[HSE06] La2CuInS5 (space group Pnma): lattice thermal conductivity along a at 300 K by the Boltzmann equation in HSE06 = 0.99 W/(m K), lattice thermal conductivity along b at 300 K by the Boltzmann equation in HSE06 = 1.59 W/(m K), lattice thermal conductivity along c at 300 K by the Boltzmann equation in HSE06 = 0.76 W/(m K), free path beyond which half of the heat is carried at 300 K by the Boltzmann equation in HSE06 = 12.8 nm, mean lattice thermal conductivity with one isotope of each element at 300 K by the Boltzmann equation in HSE06 = 1.12 W/(m K), share of the heat-carrying phonons' scattering that is by four-phonon collisions at 300 K by the Boltzmann equation in HSE06 = 14.0 %
[HSE06] Mg3(BO3)F3 (space group P63/m): lattice thermal conductivity along a at 300 K by the Boltzmann equation in HSE06 = 7.50 W/(m K), lattice thermal conductivity along b at 300 K by the Boltzmann equation in HSE06 = 7.50 W/(m K), lattice thermal conductivity along c at 300 K by the Boltzmann equation in HSE06 = 18.71 W/(m K), free path beyond which half of the heat is carried at 300 K by the Boltzmann equation in HSE06 = 19.8 nm, mean lattice thermal conductivity with one isotope of each element at 300 K by the Boltzmann equation in HSE06 = 11.52 W/(m K), share of the heat-carrying phonons' scattering that is by four-phonon collisions at 300 K by the Boltzmann equation in HSE06 = 6.1 %
[HSE06] CuGaSeS (space group No. 24): lattice thermal conductivity along a at 300 K by the Boltzmann equation in HSE06 = 6.30 W/(m K), lattice thermal conductivity along b at 300 K by the Boltzmann equation in HSE06 = 6.61 W/(m K), lattice thermal conductivity along c at 300 K by the Boltzmann equation in HSE06 = 6.71 W/(m K), free path beyond which half of the heat is carried at 300 K by the Boltzmann equation in HSE06 = 149.4 nm, mean lattice thermal conductivity with one isotope of each element at 300 K by the Boltzmann equation in HSE06 = 6.59 W/(m K), share of the heat-carrying phonons' scattering that is by four-phonon collisions at 300 K by the Boltzmann equation in HSE06 = 13.2 %
[HSE06+D3] LiHgVO4 (space group No. 113): lattice thermal conductivity along a at 300 K by the Boltzmann equation in HSE06 = 4.17 W/(m K), lattice thermal conductivity along b at 300 K by the Boltzmann equation in HSE06 = 4.17 W/(m K), lattice thermal conductivity along c at 300 K by the Boltzmann equation in HSE06 = 1.17 W/(m K), share of the heat-carrying phonons' scattering that is by four-phonon collisions at 300 K by the Boltzmann equation in HSE06 = 25.0 %, lattice thermal conductivity in its best direction at 300 K by the Boltzmann equation in HSE06 = 4.17 W/(m K), free path beyond which half of the heat is carried at 300 K by the Boltzmann equation in HSE06 = 15.3 nm
[HSE06] SrSn(PO4)2 (space group C2/c): lattice thermal conductivity along a at 300 K by the Boltzmann equation in HSE06 = 1.81 W/(m K), lattice thermal conductivity along b at 300 K by the Boltzmann equation in HSE06 = 3.35 W/(m K), lattice thermal conductivity along c at 300 K by the Boltzmann equation in HSE06 = 2.44 W/(m K), free path beyond which half of the heat is carried at 300 K by the Boltzmann equation in HSE06 = 22.3 nm, mean lattice thermal conductivity with one isotope of each element at 300 K by the Boltzmann equation in HSE06 = 2.58 W/(m K), share of the heat-carrying phonons' scattering that is by four-phonon collisions at 300 K by the Boltzmann equation in HSE06 = 11.7 %
[HSE06] ZnSb4O9 (space group No. 13): lattice thermal conductivity along a at 300 K by the Boltzmann equation in HSE06 = 2.96 W/(m K), lattice thermal conductivity along b at 300 K by the Boltzmann equation in HSE06 = 3.21 W/(m K), lattice thermal conductivity along c at 300 K by the Boltzmann equation in HSE06 = 4.29 W/(m K), free path beyond which half of the heat is carried at 300 K by the Boltzmann equation in HSE06 = 47.9 nm, mean lattice thermal conductivity with one isotope of each element at 300 K by the Boltzmann equation in HSE06 = 3.45 W/(m K), share of the heat-carrying phonons' scattering that is by four-phonon collisions at 300 K by the Boltzmann equation in HSE06 = 8.6 %
[HSE06] hexagonal yttrium oxysulfide (space group No. 164): lattice thermal conductivity along a at 300 K by the Boltzmann equation in HSE06 = 16.72 W/(m K), lattice thermal conductivity along b at 300 K by the Boltzmann equation in HSE06 = 16.72 W/(m K), lattice thermal conductivity along c at 300 K by the Boltzmann equation in HSE06 = 11.63 W/(m K), free path beyond which half of the heat is carried at 300 K by the Boltzmann equation in HSE06 = 53.1 nm, mean lattice thermal conductivity with one isotope of each element at 300 K by the Boltzmann equation in HSE06 = 15.08 W/(m K), share of the heat-carrying phonons' scattering that is by four-phonon collisions in HSE06 at 300 K = 3.6 %
[HSE06] YScO2(O2) (space group Cm): lattice thermal conductivity along a at 300 K by the Boltzmann equation in HSE06 = 12.78 W/(m K), lattice thermal conductivity along b at 300 K by the Boltzmann equation in HSE06 = 11.45 W/(m K), lattice thermal conductivity along c at 300 K by the Boltzmann equation in HSE06 = 10.26 W/(m K), free path beyond which half of the heat is carried at 300 K by the Boltzmann equation in HSE06 = 32.8 nm, mean lattice thermal conductivity with one isotope of each element at 300 K by the Boltzmann equation in HSE06 = 11.48 W/(m K), share of the heat-carrying phonons' scattering that is by four-phonon collisions at 300 K by the Boltzmann equation in HSE06 = 3.8 %
[HSE06] ordered LiIn0.5Al0.5Te2 (space group No. 82): lattice thermal conductivity along a at 300 K by the Boltzmann equation in HSE06 = 4.64 W/(m K), lattice thermal conductivity along b at 300 K by the Boltzmann equation in HSE06 = 4.64 W/(m K), lattice thermal conductivity along c at 300 K by the Boltzmann equation in HSE06 = 6.48 W/(m K), free path beyond which half of the heat is carried at 300 K by the Boltzmann equation in HSE06 = 128.2 nm, mean lattice thermal conductivity with one isotope of each element at 300 K by the Boltzmann equation in HSE06 = 5.37 W/(m K), share of the heat-carrying phonons' scattering that is by four-phonon collisions at 300 K by the Boltzmann equation in HSE06 = 15.4 %
[HSE06] LuInO3 (space group No. 148): lattice thermal conductivity along a at 300 K by the Boltzmann equation in HSE06 = 11.08 W/(m K), lattice thermal conductivity along b at 300 K by the Boltzmann equation in HSE06 = 11.08 W/(m K), lattice thermal conductivity along c at 300 K by the Boltzmann equation in HSE06 = 11.01 W/(m K), free path beyond which half of the heat is carried at 300 K by the Boltzmann equation in HSE06 = 146.7 nm, mean lattice thermal conductivity with one isotope of each element at 300 K by the Boltzmann equation in HSE06 = 11.06 W/(m K), share of the heat-carrying phonons' scattering that is by four-phonon collisions at 300 K by the Boltzmann equation in HSE06 = 4.0 %
[HSE06] CuScSe2 (space group No. 160): lattice thermal conductivity along a at 300 K by the Boltzmann equation in HSE06 = 2.65 W/(m K), lattice thermal conductivity along b at 300 K by the Boltzmann equation in HSE06 = 2.65 W/(m K), lattice thermal conductivity along c at 300 K by the Boltzmann equation in HSE06 = 1.93 W/(m K), free path beyond which half of the heat is carried at 300 K by the Boltzmann equation in HSE06 = 39.7 nm, mean lattice thermal conductivity with one isotope of each element at 300 K by the Boltzmann equation in HSE06 = 2.41 W/(m K), share of the heat-carrying phonons' scattering that is by four-phonon collisions at 300 K by the Boltzmann equation in HSE06 = 12.2 %
[HSE06] Al2SiTe (space group No. 122): lattice thermal conductivity along a at 300 K by the Boltzmann equation in HSE06 = 16.50 W/(m K), lattice thermal conductivity along b at 300 K by the Boltzmann equation in HSE06 = 16.50 W/(m K), lattice thermal conductivity along c at 300 K by the Boltzmann equation in HSE06 = 15.06 W/(m K), free path beyond which half of the heat is carried at 300 K by the Boltzmann equation in HSE06 = 193.2 nm, mean lattice thermal conductivity with one isotope of each element at 300 K by the Boltzmann equation in HSE06 = 16.82 W/(m K), share of the heat-carrying phonons' scattering that is by four-phonon collisions at 300 K by the Boltzmann equation in HSE06 = 7.7 %
[HSE06] Cu3TaTe4 (space group P-43m): lattice thermal conductivity along a at 300 K by the Boltzmann equation in HSE06 = 4.01 W/(m K), lattice thermal conductivity along b at 300 K by the Boltzmann equation in HSE06 = 4.01 W/(m K), lattice thermal conductivity along c at 300 K by the Boltzmann equation in HSE06 = 4.01 W/(m K), free path beyond which half of the heat is carried at 300 K by the Boltzmann equation in HSE06 = 77.5 nm, mean lattice thermal conductivity with one isotope of each element at 300 K by the Boltzmann equation in HSE06 = 4.06 W/(m K), share of the heat-carrying phonons' scattering that is by four-phonon collisions at 300 K by the Boltzmann equation in HSE06 = 9.9 %
[HSE06] GaSiO3 (space group No. 162): lattice thermal conductivity along a at 300 K by the Boltzmann equation in HSE06 = 50.95 W/(m K), lattice thermal conductivity along b at 300 K by the Boltzmann equation in HSE06 = 50.95 W/(m K), lattice thermal conductivity along c at 300 K by the Boltzmann equation in HSE06 = 30.97 W/(m K), free path beyond which half of the heat is carried at 300 K by the Boltzmann equation in HSE06 = 312.4 nm, mean lattice thermal conductivity with one isotope of each element at 300 K by the Boltzmann equation in HSE06 = 44.89 W/(m K), share of the heat-carrying phonons' scattering that is by four-phonon collisions at 300 K by the Boltzmann equation in HSE06 = 2.0 %
[HSE06] ordered Na0.5Li0.5GaSi2O6 (space group No. 5): lattice thermal conductivity along a at 300 K by the Boltzmann equation in HSE06 = 2.56 W/(m K), lattice thermal conductivity along b at 300 K by the Boltzmann equation in HSE06 = 2.90 W/(m K), lattice thermal conductivity along c at 300 K by the Boltzmann equation in HSE06 = 4.24 W/(m K), free path beyond which half of the heat is carried at 300 K by the Boltzmann equation in HSE06 = 14.8 nm, mean lattice thermal conductivity with one isotope of each element at 300 K by the Boltzmann equation in HSE06 = 3.30 W/(m K), share of the heat-carrying phonons' scattering that is by four-phonon collisions at 300 K by the Boltzmann equation in HSE06 = 15.5 %
[HSE06] Sc7Au2Te2 (space group Imm2) (remark: without scattering by electrons; metallic, and in good metals electrons carry most of the heat; the lattice part leaves out scattering by electrons, so may be too high): lattice thermal conductivity along a at 300 K by the Boltzmann equation in HSE06 = 1.94 W/(m K), lattice thermal conductivity along b at 300 K by the Boltzmann equation in HSE06 = 2.03 W/(m K), lattice thermal conductivity along c at 300 K by the Boltzmann equation in HSE06 = 1.69 W/(m K), mean lattice thermal conductivity with one isotope of each element at 300 K by the Boltzmann equation in HSE06 = 1.89 W/(m K), lattice thermal conductivity in its best direction at 300 K by the Boltzmann equation in HSE06 = 2.03 W/(m K)
[HSE06] ZrAuIn (space group No. 216): lattice thermal conductivity along a at 300 K by the Boltzmann equation in HSE06 = 13.61 W/(m K), lattice thermal conductivity along b at 300 K by the Boltzmann equation in HSE06 = 13.61 W/(m K), lattice thermal conductivity along c at 300 K by the Boltzmann equation in HSE06 = 13.61 W/(m K), free path beyond which half of the heat is carried at 300 K by the Boltzmann equation in HSE06 = 64.3 nm, mean lattice thermal conductivity with one isotope of each element at 300 K by the Boltzmann equation in HSE06 = 13.75 W/(m K), share of the heat-carrying phonons' scattering that is by four-phonon collisions at 300 K by the Boltzmann equation in HSE06 = 5.6 %
[HSE06] PbTi3O7 (space group No. 11): lattice thermal conductivity along a at 300 K by the Boltzmann equation in HSE06 = 2.26 W/(m K), lattice thermal conductivity along b at 300 K by the Boltzmann equation in HSE06 = 3.87 W/(m K), lattice thermal conductivity along c at 300 K by the Boltzmann equation in HSE06 = 1.67 W/(m K), free path beyond which half of the heat is carried at 300 K by the Boltzmann equation in HSE06 = 4.3 nm, mean lattice thermal conductivity with one isotope of each element at 300 K by the Boltzmann equation in HSE06 = 2.60 W/(m K), share of the heat-carrying phonons' scattering that is by four-phonon collisions at 300 K by the Boltzmann equation in HSE06 = 13.6 %
[HSE06] GdVO4 (space group I41/amd) (remark: without scattering by spins): lattice thermal conductivity along a at 300 K by the Boltzmann equation in HSE06 = 7.07 W/(m K), lattice thermal conductivity along b at 300 K by the Boltzmann equation in HSE06 = 7.07 W/(m K), lattice thermal conductivity along c at 300 K by the Boltzmann equation in HSE06 = 8.92 W/(m K), mean lattice thermal conductivity with one isotope of each element at 300 K by the Boltzmann equation in HSE06 = 7.72 W/(m K), lattice thermal conductivity in its best direction at 300 K by the Boltzmann equation in HSE06 = 8.92 W/(m K); vs experimental value: thermal conductivity = 8.5 W/(m K) (in the basal plane, 295 K, quasi-one-dimensional flash method), thermal conductivity = 11.37 W/(m K) (zircon type, along c)
[HSE06] ordered Mg0.2Zn0.8O (space group No. 156): lattice thermal conductivity along a at 300 K by the Boltzmann equation in HSE06 = 40.85 W/(m K), lattice thermal conductivity along b at 300 K by the Boltzmann equation in HSE06 = 40.85 W/(m K), lattice thermal conductivity along c at 300 K by the Boltzmann equation in HSE06 = 21.92 W/(m K), free path beyond which half of the heat is carried at 300 K by the Boltzmann equation in HSE06 = 119.7 nm, mean lattice thermal conductivity with one isotope of each element at 300 K by the Boltzmann equation in HSE06 = 37.69 W/(m K), share of the heat-carrying phonons' scattering that is by four-phonon collisions at 300 K by the Boltzmann equation in HSE06 = 8.3 %
[HSE06] Gd3AlO6 (space group No. 36) (remark: without scattering by spins): lattice thermal conductivity along a at 300 K by the Boltzmann equation in HSE06 = 3.93 W/(m K), lattice thermal conductivity along b at 300 K by the Boltzmann equation in HSE06 = 2.96 W/(m K), lattice thermal conductivity along c at 300 K by the Boltzmann equation in HSE06 = 5.30 W/(m K), mean lattice thermal conductivity with one isotope of each element at 300 K by the Boltzmann equation in HSE06 = 4.08 W/(m K), lattice thermal conductivity in its best direction at 300 K by the Boltzmann equation in HSE06 = 5.30 W/(m K)
[HSE06] X2-LSO: lattice thermal conductivity along a at 300 K by the Boltzmann equation in HSE06 = 3.78 W/(m K), lattice thermal conductivity along b at 300 K by the Boltzmann equation in HSE06 = 3.71 W/(m K), lattice thermal conductivity along c at 300 K by the Boltzmann equation in HSE06 = 3.18 W/(m K), free path beyond which half of the heat is carried at 300 K by the Boltzmann equation in HSE06 = 42.1 nm, mean lattice thermal conductivity with one isotope of each element at 300 K by the Boltzmann equation in HSE06 = 3.46 W/(m K), share of the heat-carrying phonons' scattering that is by four-phonon collisions at 300 K by the Boltzmann equation in HSE06 = 11.1 %; vs experimental value: thermal conductivity = 5.3 W/(m K) (monoclinic C, single crystal)
[HSE06] Ga4Al2O9 (space group No. 165): lattice thermal conductivity along a at 300 K by the Boltzmann equation in HSE06 = 10.90 W/(m K), lattice thermal conductivity along b at 300 K by the Boltzmann equation in HSE06 = 10.90 W/(m K), lattice thermal conductivity along c at 300 K by the Boltzmann equation in HSE06 = 14.34 W/(m K), free path beyond which half of the heat is carried at 300 K by the Boltzmann equation in HSE06 = 85.6 nm, mean lattice thermal conductivity with one isotope of each element at 300 K by the Boltzmann equation in HSE06 = 12.22 W/(m K), share of the heat-carrying phonons' scattering that is by four-phonon collisions at 300 K by the Boltzmann equation in HSE06 = 4.7 %
[HSE06] Ho4Zr3O12 (space group P-1): lattice thermal conductivity along a at 300 K by the Boltzmann equation in HSE06 = 5.60 W/(m K), lattice thermal conductivity along b at 300 K by the Boltzmann equation in HSE06 = 6.47 W/(m K), lattice thermal conductivity along c at 300 K by the Boltzmann equation in HSE06 = 4.98 W/(m K), free path beyond which half of the heat is carried at 300 K by the Boltzmann equation in HSE06 = 63.0 nm, mean lattice thermal conductivity with one isotope of each element at 300 K by the Boltzmann equation in HSE06 = 5.77 W/(m K), share of the heat-carrying phonons' scattering that is by four-phonon collisions at 300 K by the Boltzmann equation in HSE06 = 4.4 %
[HSE06] ordered CuIn0.5Al0.5S2 (space group No. 82): lattice thermal conductivity along a at 300 K by the Boltzmann equation in HSE06 = 5.98 W/(m K), lattice thermal conductivity along b at 300 K by the Boltzmann equation in HSE06 = 5.98 W/(m K), lattice thermal conductivity along c at 300 K by the Boltzmann equation in HSE06 = 6.03 W/(m K), free path beyond which half of the heat is carried at 300 K by the Boltzmann equation in HSE06 = 175.3 nm, mean lattice thermal conductivity with one isotope of each element at 300 K by the Boltzmann equation in HSE06 = 6.02 W/(m K), share of the heat-carrying phonons' scattering that is by four-phonon collisions at 300 K by the Boltzmann equation in HSE06 = 15.0 %
[HSE06] orthorhombic chromium vanadate (remark: without scattering by spins): lattice thermal conductivity along a at 300 K by the Boltzmann equation in HSE06 = 29.94 W/(m K), lattice thermal conductivity along b at 300 K by the Boltzmann equation in HSE06 = 26.71 W/(m K), lattice thermal conductivity along c at 300 K by the Boltzmann equation in HSE06 = 28.36 W/(m K), mean lattice thermal conductivity with one isotope of each element at 300 K by the Boltzmann equation in HSE06 = 28.49 W/(m K), lattice thermal conductivity in its best direction at 300 K by the Boltzmann equation in HSE06 = 29.94 W/(m K)
[HSE06] Ca6SnO8 (space group Fm-3m): lattice thermal conductivity along a at 300 K by the Boltzmann equation in HSE06 = 8.09 W/(m K), lattice thermal conductivity along b at 300 K by the Boltzmann equation in HSE06 = 8.09 W/(m K), lattice thermal conductivity along c at 300 K by the Boltzmann equation in HSE06 = 8.09 W/(m K), free path beyond which half of the heat is carried at 300 K by the Boltzmann equation in HSE06 = 47.2 nm, mean lattice thermal conductivity with one isotope of each element at 300 K by the Boltzmann equation in HSE06 = 8.22 W/(m K), share of the heat-carrying phonons' scattering that is by four-phonon collisions at 300 K by the Boltzmann equation in HSE06 = 4.1 %
[HSE06] La2CrO6 (space group No. 15): lattice thermal conductivity along a at 300 K by the Boltzmann equation in HSE06 = 1.22 W/(m K), lattice thermal conductivity along b at 300 K by the Boltzmann equation in HSE06 = 2.18 W/(m K), lattice thermal conductivity along c at 300 K by the Boltzmann equation in HSE06 = 2.30 W/(m K), free path beyond which half of the heat is carried at 300 K by the Boltzmann equation in HSE06 = 6.9 nm, mean lattice thermal conductivity with one isotope of each element at 300 K by the Boltzmann equation in HSE06 = 1.88 W/(m K), share of the heat-carrying phonons' scattering that is by four-phonon collisions at 300 K by the Boltzmann equation in HSE06 = 19.8 %
[HSE06] Gd2SiO5 (space group P21/c) (remark: without scattering by spins): lattice thermal conductivity along a at 300 K by the Boltzmann equation in HSE06 = 2.07 W/(m K), lattice thermal conductivity along b at 300 K by the Boltzmann equation in HSE06 = 1.87 W/(m K), lattice thermal conductivity along c at 300 K by the Boltzmann equation in HSE06 = 2.21 W/(m K), mean lattice thermal conductivity with one isotope of each element at 300 K by the Boltzmann equation in HSE06 = 2.07 W/(m K), lattice thermal conductivity in its best direction at 300 K by the Boltzmann equation in HSE06 = 2.25 W/(m K); vs experimental value: thermal conductivity = 4.5 W/(m K) (monoclinic, single crystal, 303 K, undoped), thermal conductivity = 3 W/(m K) (monoclinic P, single crystal)
[HSE06] ZnIn2SnO6 (space group R3): lattice thermal conductivity along a at 300 K by the Boltzmann equation in HSE06 = 6.38 W/(m K), lattice thermal conductivity along b at 300 K by the Boltzmann equation in HSE06 = 6.38 W/(m K), lattice thermal conductivity along c at 300 K by the Boltzmann equation in HSE06 = 5.83 W/(m K), free path beyond which half of the heat is carried at 300 K by the Boltzmann equation in HSE06 = 52.2 nm, mean lattice thermal conductivity with one isotope of each element at 300 K by the Boltzmann equation in HSE06 = 6.24 W/(m K), share of the heat-carrying phonons' scattering that is by four-phonon collisions at 300 K by the Boltzmann equation in HSE06 = 11.1 %
[HSE06] Ca2InTaO6 (space group R3): lattice thermal conductivity along a at 300 K by the Boltzmann equation in HSE06 = 6.66 W/(m K), lattice thermal conductivity along b at 300 K by the Boltzmann equation in HSE06 = 6.66 W/(m K), lattice thermal conductivity along c at 300 K by the Boltzmann equation in HSE06 = 5.46 W/(m K), free path beyond which half of the heat is carried at 300 K by the Boltzmann equation in HSE06 = 43.2 nm, mean lattice thermal conductivity with one isotope of each element at 300 K by the Boltzmann equation in HSE06 = 6.27 W/(m K), share of the heat-carrying phonons' scattering that is by four-phonon collisions at 300 K by the Boltzmann equation in HSE06 = 4.0 %
[HSE06] wurtzite boron phosphide: lattice thermal conductivity along a at 300 K by the Boltzmann equation in HSE06 = 504.44 W/(m K), lattice thermal conductivity along b at 300 K by the Boltzmann equation in HSE06 = 504.44 W/(m K), lattice thermal conductivity along c at 300 K by the Boltzmann equation in HSE06 = 408.07 W/(m K), free path beyond which half of the heat is carried at 300 K by the Boltzmann equation in HSE06 = 721.9 nm, mean lattice thermal conductivity with one isotope of each element at 300 K by the Boltzmann equation in HSE06 = 519.77 W/(m K), share of the heat-carrying phonons' scattering that is by four-phonon collisions at 300 K by the Boltzmann equation in HSE06 = 2.0 %; vs experimental value: BP (F-43m): thermal conductivity = 490 W/(m K); BP (zincblende, F-43m): thermal conductivity = 4.6 W/(cm K)